{"formula": "HgRuAs2", "sg": "R3m", "xc": "PBEsol", "formation energy from the elements [eV per atom]": 0.30}
{"formula": "ScTeCl", "case": "2D sheet, ΔL/L0 = +3.6% along the in-plane direction orthogonal to a shortest lattice vector, other dimensions clamped", "xc": "LDA", "mean NN distance [Å]": 2.415, "thickness between the outermost atoms [Å]": 5.515, "shortest bond length from Te to its first coordination sphere [Å]": 2.781, "maximum first-shell Te–neighbour separation r_max [Å]": 2.787}
{"formula": "α-PbO2-type silicon dioxide", "xc": "PBEsol", "εs": 10.8, "measured": "SiO2 (phase not stated): static permittivity 3.9"}
{"formula": "InGaAsSb", "sg": "Pmm2", "xc": "SevenNet-0 (machine-learned potential)", "average volume per atom [Å3/atom]": 29.8}
{"formula": "cubic ZrO2", "sg": "Fm-3m", "xc": "GW (G0W0@PBEsol)", "calculated minimum direct energy gap [eV]": 5.108, "measured": "ZrO2 (monoclinic, P21/c): smallest direct gap 5.3 eV (electron energy loss spectroscopy)"}
{"formula": "Mg2BVO6", "sg": "R3", "case": "under uniaxial strain of -4.5% in the [11-20] direction", "xc": "PET-MAD-S 1.6 (machine-learned potential)", "average volume per atom [Å3/atom]": 9.3}
{"formula": "RuPt2NiGe4", "sg": "Pm", "xc": "PBEsol", "lattice constant a [Å]": 5.500, "lattice constant b [Å]": 3.577, "length of lattice vector c [Å]": 6.161, "mass density [g/cm3]": 11.51, "mean NN distance [Å]": 2.444, "conventional-cell β [deg]": 90.00}
{"formula": "Ge3N4 (germanium(IV) nitride)", "sg": "I-43d", "xc": "PBEsol", "calculated minimum direct energy gap [eV]": 1.472}
{"formula": "RhPtGa2", "sg": "P4/mmm", "xc": "PBEsol", "remark": "without LO-TO splitting", "highest Γ-point phonon frequency [1/cm]": 225}
{"formula": "ordered Hf0.8Zr0.2N", "sg": "Immm", "case": "+1% equibiaxial strain in (001)", "xc": "PET-OMAD-S (machine-learned potential)", "average volume per atom [Å3/atom]": 11.6}
{"formula": "VZr2N3", "sg": "I4/mmm", "case": "keeping the HfZr2N3 lattice", "xc": "r2SCAN", "D(E) averaged from about 0.2 eV below to about 0.2 eV above EF [states/eV per atom]": 0.293, "near-EF spin polarization [%]": 22.58, "maximum local spin moment [Bohr magnetons]": 2.212}
{"formula": "CsPbBr3 (cesium lead tribromide)", "sg": "Amm2", "xc": "PBEsol", "total-energy difference E − E_Pm-3m [meV per atom]": -10.84}
{"formula": "Sn4GeSi3", "sg": "Pmm2", "xc": "PBE", "formation energy from the elements [eV per atom]": 0.12}
{"formula": "cubic SRO", "xc": "PBE", "mass density [g/cm3]": 6.297, "mean NN distance [Å]": 2.148, "lattice constant a [Å]": 3.967, "shortest Ru nearest-neighbor distance [Å]": 1.983, "measured": "SrRuO3 (orthorhombic, Pnma): density 6.484 g/cm³"}
{"formula": "corundum-type In2O3", "sg": "R-3c", "xc": "PBE", "electron effective mass [mₑ]": 0.16, "measured": "In2O3 (cubic, Ia-3): electron mass 0.3 m_e"}
{"formula": "Sc2MgO4", "sg": "R3m", "xc": "PBEsol", "electron effective mass [mₑ]": 0.81}
{"formula": "PtNiSi2", "sg": "Pmc21", "case": "+1.5% equibiaxial strain in (100)", "xc": "SevenNet-l3i5 (machine-learned potential)", "average volume per atom [Å3/atom]": 13.8}
{"formula": "In3Li5O4", "sg": "Cm", "xc": "r2SCAN", "remark": "doubtful: it includes the strain energy of another functional's geometry", "formation energy from the elements [eV per atom]": -1.39}
{"formula": "Hf2ZrNbO8", "sg": "Pmm2", "case": "+1.6% biaxial strain parallel to (001), zero out-of-plane strain", "xc": "PBE", "remark": "doubtful", "D(E) averaged from about 0.4 eV below to about 0.4 eV above EF [states/eV per atom]": 0.300}
{"formula": "MoTe2 (molybdenum ditelluride)", "case": "2D sheet, uniaxial strain of +4.8% parallel to the shortest primitive vector", "xc": "PBE0@PBE", "ionization energy [eV]": 5.42}
{"formula": "PbCdSSe", "sg": "P3m1", "case": "+1% strain along [11-20], no Poisson relaxation", "xc": "SCAN", "hole conductivity effective mass (directional harmonic mean) [mₑ]": 0.512}
{"formula": "Sb2Te3 (antimony tritelluride)", "case": "2D sheet, biaxially strained in plane by +3%", "xc": "PBE", "mean NN distance [Å]": 3.078, "thickness between the outermost atoms [Å]": 7.190, "shortest bond length from Sb to its first coordination sphere [Å]": 3.044, "maximum first-shell Sb–neighbour separation r_max [Å]": 3.213}
{"formula": "ordered AlP0.5As0.5", "sg": "R3m", "case": "-0.5% equibiaxial strain in (0001)", "xc": "LDA", "average volume per atom [Å3/atom]": 21.0}
{"formula": "TlCdI3 (thallium cadmium triiodide)", "sg": "Cmcm", "case": "keeping the TlGeI3 lattice", "xc": "HSE06@PBE", "calculated minimum direct energy gap [eV]": 2.927}